First-principles data

We ran revTPSS on spinel cadmium chromium sulfide and found that its spin moment of Cr is 2.71 μB. When it is measured, the ordered moment is 3 μB (normal cubic spinel, single crystal, for Cr, 2 K, SQUID magnetometry).
When pyrite-type nickel disulfide [Pa-3] is calculated with rVV10, the lattice constant a is 5.711 Å. In the lab, it shows a = 5.676 Å (pyrite).
We ran PBEsol on Co2VGa [Fm-3m] and found that its net magnetic moment is 0.50 μB/atom. As measured, it has a saturation moment per atom of 0.4825 μB (L2_1 cubic full Heusler, 0 K, vibrating sample magnetometry).
We ran r2SCAN0 on hexagonal YCo3B2 [P6/mmm] (remark: in its own antiferromagnetic order) and found that its net magnetic moment is 0.00 μB/atom.